First-principles data

In experiments on AuSn4 (Ccce), a = 6.516 Å (298 K, Bond X-ray diffractometry, on the paper's own axes). In experiments on AuSn4 (Aea2), the density is 8.931 g/cm³ (297.8 K, specific gravity of alloy at this composition). With DFT (r2SCAN), we obtain for eta-AuSn4 in Ccce an a of 6.492 Å, a lattice parameter b of 12.04 Å, a c-axis length of 6.535 Å, a mass density of 8.737 g/cm³, an average nearest-neighbor distance of 2.892 Å and a minimum distance from Sn to its nearest neighbors of 2.892 Å.
With DFT-PBEsol, we obtain for InGa$_2$AlSe$_6$ in R3, #146 (+0.8% biaxial strain in the (0001) plane) a (0001) out-of-plane strain of -0.631 %.
As measured, HfTiO4 (orthorhombic, Pbcn) has an optical gap of 3.42 eV (film, as deposited, indirect allowed transition, XPS Hf:Ti 0.48:0.52, optical absorption). With hybrid DFT (HSE06), we obtain for hafnium titanate in Pc, #7 (+0.75% uniaxial strain along [001]) a theoretical band gap of 4.80 eV.
Calculations on VSnS$_3$Se in P3m1, #156 (-1.2% uniaxial strain along [1-100]) with PBE+D3(BJ) yield an average volume per atom of 20.5 Å³ per atom.
Experimentally, In0.5Ga0.5N (alloy, wurtzite, P63mc) has a band gap of 1.75 eV (film, 295 K, optical absorption). With HSEsol, we obtain for InGaN2 in P3m1 a theoretical lowest direct bandgap of 1.214 eV.
Calculations on Ge$_2$Si$_4$C in Cm, #8 (-3% biaxial strain in the (010) plane) with GFN1-xTB (tight binding) yield a DOS near E$_F$ (about ±0.4 eV) of 0.109 states/eV per atom.
Calculations on rubidium in Im$\bar{3}$m, #229 with r²SCAN+D3(BJ) yield a DOS near E$_F$ (about ±0.2 eV) of 0.822 states/eV per atom and a mean Fermi velocity ⟨v$_F$⟩ of 8.149 10⁵ m/s.
Calculations on SnGeSi$_2$O$_8$ in Imm2, #44 with DFT-PBE yield a theoretical lowest direct bandgap of 2.577 eV.
Calculations on TiSiN2O in Cc with DFT-PBEsol yield a mass density of 2.823 g/cm³, an average nearest-neighbor distance of 1.711 Å, an a of 9.552 Å, a lattice parameter b of 5.807 Å, a c-axis length of 5.089 Å and a cell angle beta (conventional cell) of 90.11 deg.
With DFT-PBEsol, we obtain for a sheet of WSeTe (remark: doubtful) an electron affinity of 3.20 eV.
Calculations on Pt$_3$NiSi$_4$ in Pm, #6 with DFT-PBE yield a DOS near E$_F$ (about ±0.2 eV) of 0.280 states/eV per atom.
With DFT (r2SCAN), we obtain for SrBaTi$_2$O$_6$ in Amm2, #38 an average volume per atom of 12.5 Å³ per atom.
With PBE+D3(BJ), we obtain for Sb$_2$STe$_2$ in R3m, #160 (+1% biaxial strain in the (0001) plane) an a of 4.186 Å, a c-axis length of 28.36 Å, a mass density of 6.146 g/cm³, an average nearest-neighbor distance of 2.909 Å, a minimum distance from Sb to its nearest neighbors of 2.743 Å and a distance from Sb to its farthest first-shell neighbor of 3.195 Å.
Calculations on RuPd2Co3Si3 in Amm2 with DFT (LDA) yield a DOS near E$_F$ (about ±0.2 eV) of 0.997 states/eV per atom, a spin polarisation of the electronic states near the Fermi level of -11.33 % and a maximum local spin moment of 0.294 Bohr magnetons.
In the lab, TlPbI3 (Cmcm) at ambient pressure shows a band gap of 2.23 eV (powder, 295 K, diffuse reflectance). With GW (G0W0 from PBE), we obtain for thallium lead iodide in Pm$\bar{3}$m, #221 (at 2 GPa) a theoretical band gap of 1.17 eV.
Calculations on InGa$_2$AlSb$_4$ in Pmm2, #25 (at 6 GPa) with DFT (r2SCAN) yield a lowest q = 0 optical phonon frequency ν$_{opt}$ (minus sign if imaginary) of 32.19 cm⁻¹.